Simulation summary

We ran hybrid DFT (HSE06) on Cu2CdSiS4 in Pmn21 and found that its E_f is -0.67 eV atom⁻¹.

We ran rev-vdW-DF2 on rhombohedral ZnMgPb3Te5 in R3m, #160 and found that its E_f is -0.47 eV atom⁻¹.

We ran SCAN+rVV10 on Ga4AlP4As in I-4m2 and found that its E_f is -0.49 eV atom⁻¹.

We ran DFT (PBEsol) on NaTlSeS2 in Cc and found that its E_f is -0.41 eV atom⁻¹.

We ran DFT (PBEsol) on tetragonal MgSrAsBr in P4/nmm, #129 and found that its E_f is -1.30 eV atom⁻¹.

When trigonal InGaPBi in P3m1, #156 is calculated with SevenNet-l3i5 (machine-learned potential), the E_f is -0.09 eV atom⁻¹.

We ran RPA@r²SCAN on tetragonal Y2SiS in P4/mmm, #123 and found that its E_f is -1.61 eV atom⁻¹.

When Li2CaOSe in P4/mmm is calculated with hybrid DFT (HSE06), the E_f is -1.98 eV atom⁻¹.

We ran DFT (r2SCAN) on MgInBr2Cl in P4/mmm and found that its E_f is -1.48 eV atom⁻¹.

When trigonal Zn2Cu3Sb in P-3m1, #164 is calculated with r²SCAN+SOC, the E_f is 0.11 eV atom⁻¹.

We ran RPA@r²SCAN on MgHfIrIn in F-43m and found that its E_f is -0.48 eV atom⁻¹.

When orthorhombic Al4MoNbTi2 in Pmmm, #47 is calculated with DFT (PBEsol), the E_f is -0.33 eV atom⁻¹.

When rhombohedral Al2Mn5 in R-3m, #166 is calculated with hybrid DFT (HSE06) (remark: doubtful), the E_f is 0.02 eV atom⁻¹.

We ran optB88-vdW on Ir2Ga3 in P-3m1 and found that its E_f is -0.34 eV atom⁻¹.

We ran WC on HfNiSi4 in R-3m (remark: doubtful: it includes the strain energy of another functional's geometry) and found that its E_f is -0.40 eV atom⁻¹.

We ran DFT (LDA) on rhombohedral In5N3Sb2 in R-3m, #166 (remark: doubtful: it includes the strain energy of another functional's geometry) and found that its E_f is 0.08 eV atom⁻¹.

When CuBaF3 in Pm-3m is calculated with DFT (r2SCAN), the E_f is -2.81 eV atom⁻¹.

When Pb3Zn2SeSTe3 in Cm is calculated with rev-vdW-DF2, the E_f is -0.41 eV atom⁻¹.

We ran DFT (r2SCAN) on Cs3Rb5Te4 in Pm and found that its E_f is -1.21 eV atom⁻¹.

When tetragonal CuSr2N2 in I4/mmm, #139 is calculated with rev-vdW-DF2 (remark: doubtful: it includes the strain energy of another functional's geometry), the E_f is -0.57 eV atom⁻¹.

We ran mBEEF on triclinic Ru3As7P5 in P1, #1 (remark: doubtful: it includes the strain energy of another functional's geometry) and found that its E_f is -0.33 eV atom⁻¹.

When Y2InSi in Amm2 is calculated with DFT (LDA) (remark: doubtful: it includes the strain energy of another functional's geometry), the E_f is -0.69 eV atom⁻¹.

When monoclinic TaNb2HfC4 in P2/m, #10 is calculated with hybrid DFT (HSE06), the E_f is -0.82 eV atom⁻¹.

We ran hybrid DFT (HSE06) on orthorhombic lanthanum trialuminide (LaAl3) in Pmmn, #59 (remark: doubtful: it includes the strain energy of another functional's geometry) and found that its E_f is -0.47 eV atom⁻¹. Experiment gives LaAl3 (P63/mmc) a formation enthalpy of -176 kJ/mol, or -0.456 eV/atom (powder, direct calorimetry).